Simulation summary

crystal	symmetry	case	experimental value	functional	remark	result
Sm2Cu5Al5	Pmmm	-	-	r2SCAN meta-GGA	-	ΔH_f -0.5 eV atom⁻¹
BaSe3	P-421m	-	-	r2SCAN+rVV10	-	net spin moment 0.0 μB per atom
ZrCu2Zn	Fm-3m	-	-	r2SCAN+rVV10	-	ΔH_f -0.2 eV atom⁻¹
LaNi3Ge2	P63/mmc	-	-	r2SCAN meta-GGA	-	E_surf for the lowest-energy termination of the most easily formed face 1.38 J/m2; work function of the most stable termination of the lowest-energy surface 3.29 eV
GaAl4As5	Imm2	-	-	HSE06 hybrid DFT	-	computed E_g 2.1 eV
PdIn36Te17Se18	P3m1	-	-	HSE06 hybrid DFT	-	computed E_g 0.8 eV
TaRe	Cmmm	-	-	r2SCAN meta-GGA	-	D_calc 18.88 g cm⁻³; E_compound − E_competing phases 253 meV atom⁻¹; cohesive energy per atom 8.00 eV atom⁻¹; DOS at the Fermi level 0.46 per eV per atom
Sr2AuGe2	C2/m	interstitial N	-	DFT-LDA	-	binding energy E_b of one inserted N atom 0.34 eV; ΔV on adding one N atom 7.6 Å3; N-induced change in net cell magnetic moment (one atom added) 0.00 μB
HgIn4P4S	R3m	-	-	r2SCAN+rVV10	-	volume 26 Å³/atom
TeSe2O6	P21/c	-	-	HSE06 hybrid DFT	-	computed E_g 2.8 eV
Zr6CoAs2	P-62m	-	-	r2SCAN+rVV10	-	volume 19 Å³/atom
Bi2SeS2	R-3m	-	-	HSE06 hybrid DFT	-	computed E_g 1.5 eV
CuNi2O4	Fd-3m	(100) surface	-	RPBE	-	RPBE adsorption energy of H -1.03 eV
BaCdS2 (001) surface	Pnma	-	-	r2SCAN+rVV10	about 1.6 eV less on a face of like energy	electron affinity E_ea calculated with a semilocal XC functional 3.99 eV; semilocal ionization energy 6.10 eV
Cu7Au5 (100) surface	P4/mmm	-	-	r2SCAN meta-GGA	-	surface energy σ 1.4 J/m2
LiSrAs	Pnma	-	-	HSE06 hybrid DFT	-	computed direct band gap 1.73 eV; computed energy gap including spin-orbit interaction 1.66 eV
Ti3PdO	Cmcm	-	-	r2SCAN meta-GGA	-	K_0 179 GPa
BaRuB	P4/nmm	-	-	r2SCAN meta-GGA	-	D_calc 5.36 g cm⁻³; E_compound − E_competing phases -4 meV atom⁻¹; cohesive energy per atom 5.15 eV atom⁻¹; DOS at the Fermi level 0.55 per eV per atom
HfTi3O8	P2/c	Cr on Ti's site	-	r2SCAN, against HSE06's band edges	-	donor ionization energy 2.82 eV; acceptor ionization energy 2.04 eV; depth of the defect's deepest level from the nearer band edge 2.04 eV
TlAgO2	R-3m	(11-20) surface	-	r2SCAN+rVV10	-	surface energy σ 0.8 J/m2
YCu6O8	Fm-3m	-	-	r2SCAN meta-GGA	-	shear modulus of elasticity 45 GPa; Young's modulus E 123 GPa
Ca3ZnAl4O10 (010) surface	Pca21	-	-	r2SCAN meta-GGA	-	surface energy σ 1.5 J/m2
Sr16V12O39	P1	-	-	a learned potential, on slabs that it relaxed and DFT didn't	-	weighted surface energy ⟨γ⟩ from the Wulff construction (slabs optimised with an ML potential, not with DFT) 1.07 J/m2; area fraction of the dominant facet family in the Wulff shape (MLIP-relaxed slabs, no DFT relaxation) 37 %; equilibrium morphology flatness from MLFF-optimised slabs without DFT re-optimisation 1.29; elongation of the Wulff polyhedron based on surface slabs relaxed by a machine-learned force field instead of DFT 1.02; Wulff particle sphericity Ψ (surface slabs relaxed by a machine-learning force field, not DFT) 0.89
gamma-cuprous bromide	-	-	-	an optimally tuned hybrid (PBE-based)	-	tuned fraction of short-range exact exchange 31.2 %; position variance ⟨r²⟩ − ⟨r⟩² of the tuning Wannier function 1.67 Å²
Ba16Cu32O31Se	Imm2	-	-	HSE06 hybrid DFT	-	computed energy gap including spin-orbit interaction 2.57 eV; D_calc 5.85 g cm⁻³; E_compound − E_competing phases 13 meV atom⁻¹
Fe3Al8	C2/c	-	-	r2SCAN meta-GGA	-	K_0 114 GPa
HfRh3B (310) surface	Pm-3m	-	-	r2SCAN+rVV10	-	surface energy σ 2.7 J/m2
Cu5FeO8	F-43m	-	-	r2SCAN+U+rVV10	-	K_0 192 GPa
Ba2S3	I41md	-	-	evGW0 from r2SCAN	-	evGW0 direct band gap 3.63 eV
Sr24Nb15SbO64	R3m	-	-	r2SCAN meta-GGA	-	D_calc 4.73 g cm⁻³; E_compound − E_competing phases 68 meV atom⁻¹; cohesive energy per atom 6.20 eV atom⁻¹
Rb2CuTaTe4	Fddd	-	-	r2SCAN+rVV10	-	D_calc 5.30 g cm⁻³; E_compound − E_competing phases 2 meV atom⁻¹; cohesive energy per atom 3.77 eV atom⁻¹
zinc-blende ZnS	F-43m	-	volume = 19.09 Å³/atom (diffraction)	r2SCAN meta-GGA	-	volume 20 Å³/atom